First-principles data

[r²SCANh] perovskite lanthanum lutetium oxide: ion-clamped dielectric constant = 4.14, frequency of the lowest Γ-point optical mode = 76 1/cm, highest zone-centre vibrational frequency including the LO shift = 640 1/cm
[HSE06, on the structure from r²SCAN+U] Ca2MnTiO5 (Ima2): ion-clamped dielectric constant = 4.16
[r2SCAN] MnPd4 (Cmmm): direction-averaged CLTE at 300 K (full QHA with r2SCAN) = 14.0 ×10⁻⁶ K⁻¹, degree of cancellation of the positive thermal expansivity contribution by negative-γ phonon modes at T = 300 K (r2SCAN meta-GGA) = 0.00 %
[r2SCAN] Nb3S2 (I4/mmm): formation energy per atom = -0.87 eV/atom
[HSE06] AgZn2InTe4 (I-4): formation energy per atom = -0.51 eV/atom
[a symmetry test for piezoelectricity] V2Si2O7 (P-1): largest squared coupling factor of the longitudinal thickness mode = 0.0 %, piezoelectric charge coefficient d_33 along the direction of its maximum = 0.0 pC/N, magnitude of the longitudinal piezoelectric coefficient d_33 along c = 0.0 pC/N, maximum longitudinal piezoelectric constant e_33 = 0.00 C m⁻², maximum effective transverse piezoelectric coefficient e31,f = 0.00 C m⁻², g_33,max = 0.0 mV m/N
[r2SCAN] ZrCrAs2 (P-3m1): V/N = 18.8 Å³/atom
[r²SCAN+rVV10] Cu(NH3)2(C2N3)2 (P2_1/c): incompressibility = 18 GPa
[derived from AMSET without the carriers' screening of phonons (r²SCAN's bands fitted to HSE06's, with spin-orbit coupling), and from the phonons' Boltzmann equation (r²SCAN+rVV10)] CsLaZnTe3 (Cmcm): figure of merit zT at 600 K and optimal hole doping, with κ_l scaled from its 300 K value = 0.308
[r2SCAN] TiTaSi (Fddd): V/N = 15.8 Å³/atom
[HSE06] R-niobium pentoxide (C2/m): calculated band gap = 3.73 eV; vs lab value: Nb2O5 (phase not stated): band gap 3.48 eV
[r²SCAN, from the optical spectrum] MnCoP (Pnma): ħω_p (Drude) = 2.14 eV
[HSE06] Sr5W3O14 (Cc): calculated band gap = 3.97 eV
[r2SCAN] Ca3ZnO(0 0 1) slab (Imma): surface energy γ = 0.72 J/m²
[B3LYP] orthorhombic perovskite barium metaplumbate: V/N = 16.2 Å³/atom; vs lab value: volume 15.44 Å³/atom (diffraction)
[r2SCAN] Ag2BiO3 (Pnn2): incompressibility = 108 GPa
[r2SCAN] Gd3CdAlS7 (P6_3): volumetric mass density = 5.32 g/cm3, energy relative to competing phases = 46 meV/atom, atomization energy per atom = 4.96 eV/atom
[r2SCAN] pyrochlore yttrium pyrogermanate: modulus of rigidity = 124 GPa, elastic modulus (E) = 312.4 GPa
[HSE06] LiGaTeS (Pna2_1): calculated minimum direct band gap = 3.30 eV
[rev-vdW-DF2] chalcopyrite CuBSe2 (I-42d): formation energy per atom = -0.12 eV/atom
[r2SCAN] WPt5P (P4/mmm): absorption length at 30.4 nm (TDDFT) = 10.4 nm, absorption length at 58.4 nm (TDDFT) = 5.1 nm, reflectance at a wavelength of 30.4 nm from time-dependent density functional theory = 1.94 %, reflectance at a wavelength of 58.4 nm from time-dependent density functional theory = 21.5 %
[HSE06] strontium pyroantimonate weberite, temperature: 300: c-axis lattice thermal conductivity at 300 K from the Boltzmann transport equation with HSE06 = 3.12 W/m·K, increase in lattice thermal conductivity on isotopic purification at 300 K (HSE06) = 0.21 %
[r2SCAN] Zr4Rh2N (Fd-3m): incompressibility = 176 GPa
[PBEsol] zinc-blende AlAs (F-43m): maximum longitudinal piezoelectric constant e_33 = 0.06 C m⁻², piezoelectric charge coefficient d_33 along the direction of its maximum = 0.6 pC/N, g_33,max = 5.96 mV m/N, largest shear piezoelectric strain constant = 1.1 pC/N, hydrostatic piezoelectric charge coefficient = 0.0 pC/N, largest squared coupling factor of the longitudinal thickness mode = 0.0 %